First-principles data

Al9NiRu2Nb4 (space group P4mm) by BEEF-vdW => E_form -0.3 eV per atom
BiHg2BaSb (space group P2_1/m) by PET-OMat-S (machine-learned potential) => cell volume per atom 33 Å³/atom
HgSn2Pb3Te6 (space group C2/m) by r2SCAN => cell volume per atom 33 Å³/atom
Ni2RuW2Si4 (space group P3m1) by HSE06 => cell volume per atom 15 Å³/atom
Y6ScInN8 (space group P2/m) by r²SCAN-L => calculated lowest direct band-gap energy E_dir 0.738 eV
BiKN2 (space group Fd-3m) by PET-OMAD-S (machine-learned potential) (remark: without LO-TO splitting) => ω_max(Γ) 754 cm^-1
CdFeSi5 (space group Ama2) by PBEsol => E_form 0.1 eV per atom
K2RbAsF6 (space group Fm-3m) by LDA => cell volume per atom 18 Å³/atom
BiGaNb6 (space group Pm-3) by PET-MAD-S 1.6 (machine-learned potential) (remark: doubtful: the cell is unstable against strain in DFT) => Hill shear modulus 72.13 GPa, Young's modulus (Voigt–Reuss–Hill average) 185.6 GPa, elastic constant C11 245.9 GPa, elastic constant C12 94.37 GPa, elastic constant C44 69.79 GPa, isotropic Poisson ratio (VRH) 0.286
AlLuZnSeTe3 (space group P1) by PBEsol => electron effective mass m* 0.37 m_e
FeCo2Ni (space group I-4m2), -1.6% biaxial strain in the (001) plane by PBEsol+DMFT => maximum dynamically screened moment of a d shell in the paramagnetic state 1.862 Bohr magnetons, max. d-shell μ_inst 2.393 Bohr magnetons
SnMg2SiN4 (space group I-42m), uniaxially strained by -0.5% along [001] by DSH => calculated lowest direct band-gap energy E_dir 3.778 eV, optical transition energy (median) 9.389 eV
GaCd2AgS4 (space group Pm) by HSE06 => calculated lowest direct band-gap energy E_dir 0.436 eV, harmonic mean of the directional hole effective masses 0.470 m_e [lab value: GaCd2AgS4 (orthorhombic, Pmn21): optical gap = 2.15 eV (300 K)]
ZnCdMg2S4 (space group P3m1) by PBEsol+D3(BJ) => electron effective mass m* 0.20 m_e
BiYK2S4 (space group P2/m) by vdW-DF3-opt2 => calculated bandgap energy 2.1 eV
PuSi (space group F-43m) by PBEsol (remark: not the ground state) => cell volume per atom 32 Å³/atom [lab value: PuSi (Pnma): volume = 21.85 Å³/atom (diffraction)]
TiS5 (space group Cmcm) by MACE-MPA-0+D3(BJ) (machine-learned potential) (remark: without LO-TO splitting) => ω_max(Γ) 526 cm^-1
Pt3Zn3Rh2 (space group C222) by HSE06 (remark: doubtful: it includes the strain energy of another functional's geometry) => E_form -0.4 eV per atom
Fe2Co3In (space group C2/m) by BLYP => average DOS within approximately ±0.2 eV of the Fermi level 0.858 states/eV per atom, spin polarization around the Fermi energy -55.54 %, maximum site-projected spin moment 2.521 Bohr magnetons
MoHfZr4N6 (space group C2/m) by PBEsol => θD^el 437.1 K
ZnMgSeTe (space group Cc) by r2SCAN => cell volume per atom 28 Å³/atom
TiHfPb2O6 (space group P4/mmm) by DD-RSH-CAM => calculated bandgap energy 3.4 eV
InPt7 (space group Fm-3m) by r2SCAN => cell volume per atom 16 Å³/atom
Rh2UGe2 (space group I4/mmm), uniaxially strained by +1.6% along [100] by PBEsol+SOC => net spin moment 0.0 μB/atom